First-principles data

| crystal | space group | method | result | measured |
|---|---|---|---|---|
| CaC4 | R-3m | the learned potential PET-MAD, at its own relaxed structure and not DFT's | volume by a learned potential 15.32 Å³ per atom; formation energy by a learned potential -0.025 eV per atom; energy above rivals by a learned potential 67 meV per atom | - |
| RuCuBe2 | Fm-3m | the learned potential PET-MAD, at its own relaxed structure and not DFT's | volume by a learned potential 9.95 Å³ per atom; formation energy by a learned potential -0.225 eV per atom; energy above rivals by a learned potential 35 meV per atom | - |
| sodium bismuthate (NaBiO3) | R3c | the learned potential PET-MAD, at its own relaxed structure and not DFT's | volume by a learned potential 13.18 Å³ per atom; energy above rivals by a learned potential 51 meV per atom | NaBiO3 (R-3): volume 14.31 Å³/atom (diffraction) |
| RuPt2Al3 | P-3m1 | the learned potential PET-MAD, at its own relaxed structure and not DFT's | volume by a learned potential 13.96 Å³ per atom; formation energy by a learned potential -0.975 eV per atom; energy above rivals by a learned potential 40 meV per atom | - |
| Li2Ag2SiTe4 | I-42m | the learned potential PET-MAD, at its own relaxed structure and not DFT's | volume by a learned potential 29.48 Å³ per atom; formation energy by a learned potential -0.449 eV per atom; energy above rivals by a learned potential 31 meV per atom | - |
| Rh2SbTe2 | C2/m | the learned potential PET-MAD, at its own relaxed structure and not DFT's | volume by a learned potential 22.40 Å³ per atom; formation energy by a learned potential -0.498 eV per atom; energy above rivals by a learned potential 4 meV per atom | - |
| Ta2WRh | Fm-3m | the learned potential PET-MAD, at its own relaxed structure and not DFT's | volume by a learned potential 16.29 Å³ per atom; formation energy by a learned potential -0.261 eV per atom; energy above rivals by a learned potential 23 meV per atom | - |
| Li4CuB4 | Immm | the learned potential PET-MAD, at its own relaxed structure and not DFT's | volume by a learned potential 11.09 Å³ per atom; formation energy by a learned potential -0.064 eV per atom; energy above rivals by a learned potential 133 meV per atom | - |
| NaBe2BO3F2 | C2 | the learned potential PET-MAD, at its own relaxed structure and not DFT's | volume by a learned potential 10.14 Å³ per atom; formation energy by a learned potential -2.994 eV per atom; energy above rivals by a learned potential 48 meV per atom | - |
| CuZr2TaS6 | P-31c | the learned potential PET-MAD, at its own relaxed structure and not DFT's | volume by a learned potential 19.51 Å³ per atom; formation energy by a learned potential -1.365 eV per atom; energy above rivals by a learned potential 97 meV per atom | - |
| silver copper sulfide (AgCuS) | P1 | the learned potential PET-MAD, at its own relaxed structure and not DFT's | volume by a learned potential 17.22 Å³ per atom; formation energy by a learned potential -0.123 eV per atom; energy above rivals by a learned potential 59 meV per atom | AgCuS (Pmc21): volume 17.63 Å³/atom (120 K, diffraction) |
| strontium carbonate (SrCO3) | Pmn21 | the learned potential PET-MAD, at its own relaxed structure and not DFT's | volume by a learned potential 13.03 Å³ per atom; formation energy by a learned potential -2.482 eV per atom; energy above rivals by a learned potential 69 meV per atom | SrCO3 (Pnma): volume 12.84 Å³/atom (diffraction), formation enthalpy -290 kcal/mol (298 K) |
| YZrTa2N4 | Pnnm | the learned potential PET-MAD, at its own relaxed structure and not DFT's | volume by a learned potential 11.73 Å³ per atom; formation energy by a learned potential -1.586 eV per atom; energy above rivals by a learned potential 42 meV per atom | - |
| CuGaS2 | Cm | the learned potential PET-MAD, at its own relaxed structure and not DFT's | volume by a learned potential 18.68 Å³ per atom; formation energy by a learned potential -0.684 eV per atom; energy above rivals by a learned potential 27 meV per atom | CuGaS2 (I-42d): volume 18.72 Å³/atom (diffraction) |